Simulation summary

| formula | space group | system | theory | remark | result | measured |
|---|---|---|---|---|---|---|
| InSb5Te9 | P1 | - | HSE06+D3(BJ) | - | computed largest spacing between adjacent energy levels near the Fermi level 0.295 eV; computed occupied-unoccupied gap 0.295 eV | - |
| monoclinic ordered InP0.5As0.5 | No. 8 | neutral As_P center (site 1 of 2), 32-atom host supercell | r2SCAN0 | - | computed largest spacing between adjacent energy levels near the Fermi level 1.639 eV; computed occupied-unoccupied gap 1.639 eV | - |
| tetragonal ordered In0.75Ga0.25Sb | No. 121 | B_Ga center, sublattice concentration 1/4 | HSE06 | - | computed largest spacing between adjacent energy levels near the Fermi level 0.378 eV; computed occupied-unoccupied gap 0.378 eV | - |
| rhombohedral CaIn2As2O7 | No. 155 | - | HSE12 | - | computed largest spacing between adjacent energy levels near the Fermi level 4.645 eV; computed occupied-unoccupied gap 4.645 eV; Voigt–Reuss–Hill shear modulus 13.71 GPa; E_Hill 38.00 GPa; elastic constant C11 110.5 GPa; elastic constant C12 73.16 GPa | - |
| tetragonal LaGe2NbO8 | No. 82 | neutral V_Ge center (site 2 of 2), 60-atom host supercell | HSE06 | doubtful | computed largest spacing between adjacent energy levels near the Fermi level 2.231 eV | - |
| tetragonal Be3ZnO4 | No. 121 | Hg_Zn center, sublattice concentration 1/4 | TASK | - | computed largest spacing between adjacent energy levels near the Fermi level 4.016 eV; computed occupied-unoccupied gap 4.016 eV | - |
| monoclinic AlSeI | No. 12 | Cl_I center, sublattice concentration 1/12 | HISS | - | computed largest spacing between adjacent energy levels near the Fermi level 3.139 eV; computed occupied-unoccupied gap 3.139 eV | - |
| tetragonal YAlN2 | No. 115 | - | r²SCAN | - | computed largest spacing between adjacent energy levels near the Fermi level 1.245 eV; computed occupied-unoccupied gap 1.245 eV | - |
| AgNCO | R-3 | - | B3LYP | - | computed largest spacing between adjacent energy levels near the Fermi level 4.582 eV; computed occupied-unoccupied gap 4.582 eV | - |
| monoclinic NaHgSe | No. 12 | neutral Xe_i center, 24-atom host supercell | TM | doubtful: the cell, or its vacuum, may be too small for this result | computed largest spacing between adjacent energy levels near the Fermi level 1.041 eV; computed occupied-unoccupied gap 1.041 eV | - |
| CaY2Se4 | P2/m | neutral Se vacancy (5-fold site), 28-atom cell | SOGGA11-X | doubtful: the result may have an error that comes from the set-up or the analysis | computed largest spacing between adjacent energy levels near the Fermi level 2.129 eV | - |
| orthorhombic Ba3SiCl2 | No. 71 | - | PBE0 | - | computed largest spacing between adjacent energy levels near the Fermi level 0.743 eV; computed occupied-unoccupied gap 0.743 eV | - |
| monoclinic RbTaSBr4 | No. 5 | - | r2SCAN0 | - | computed largest spacing between adjacent energy levels near the Fermi level 3.941 eV; computed occupied-unoccupied gap 3.941 eV | - |
| orthorhombic Cd2BiAsO6 | No. 36 | neutral Li_i center, 40-atom host supercell | HSE06 | - | computed largest spacing between adjacent energy levels near the Fermi level 3.397 eV; computed occupied-unoccupied gap 0.000 eV | - |
| CaIrO3-type MnGeO3 | - | neutral V_Mn center, 30-atom host supercell | HSE06 | not the ground state | computed largest spacing between adjacent energy levels near the Fermi level 2.110 eV; computed occupied-unoccupied gap 0.335 eV; net spin magnetic moment per cell 23 μB; largest single-site spin moment (m_max) 4.549 μB | - |
| monoclinic ZnC4H2O4 | No. 15 | Si_C center (next to 1 H), sublattice concentration 1/16 | HSE06 | - | computed largest spacing between adjacent energy levels near the Fermi level 3.155 eV; computed occupied-unoccupied gap 3.155 eV | - |
| InBiTe | Pnma | - | B3PW91 | - | computed largest spacing between adjacent energy levels near the Fermi level 1.379 eV; computed occupied-unoccupied gap 1.379 eV | - |
| Mg2CdZn2O5 | C2 | neutral Zn vacancy, 30-atom cell | revPBE0 | - | computed largest spacing between adjacent energy levels near the Fermi level 2.097 eV; computed occupied-unoccupied gap 0.862 eV; net spin magnetic moment per cell 2 μB; largest single-site spin moment (m_max) 0.651 μB | - |
| orthorhombic SiO2 | No. 72 | Se_O center (site 1 of 2), sublattice concentration 1/36 | HSEsol | doubtful: the cell isn't fully relaxed | computed largest spacing between adjacent energy levels near the Fermi level 5.638 eV; computed occupied-unoccupied gap 5.638 eV | undoped SiO2 (quartz, P3121): band gap 9.0 eV (approximate) |
| Pb3O4 | P42/mbc | As substituting for Pb (6-fold site), 1 in 12 | WC | - | computed largest spacing between adjacent energy levels near the Fermi level 0.562 eV; computed occupied-unoccupied gap 0.000 eV | undoped Pb3O4 (red lead, P42/mbc): band gap 2.14 eV |
| Ag2BiInS4 | Pmn21 | - | r²SCAN | - | computed largest spacing between adjacent energy levels near the Fermi level 1.412 eV; computed occupied-unoccupied gap 1.412 eV | - |
| orthorhombic ordered AlP0.5As0.25Sb0.25 | No. 38 | neutral As_Sb center, 48-atom host supercell | M08-SO | - | computed largest spacing between adjacent energy levels near the Fermi level 3.013 eV; computed occupied-unoccupied gap 3.013 eV | - |
| hexagonal BaAlBO3F2 | No. 176 | - | HSE06 | - | computed largest spacing between adjacent energy levels near the Fermi level 8.176 eV; computed occupied-unoccupied gap 8.176 eV | BaAlBO3F2 (P-62c): optical gap 7.52 eV (UV absorption edge) |
| monoclinic ordered In0.625Al0.375P0.875Sb0.125 | No. 6 | - | HSE06 | - | computed largest spacing between adjacent energy levels near the Fermi level 1.448 eV; computed occupied-unoccupied gap 1.448 eV | - |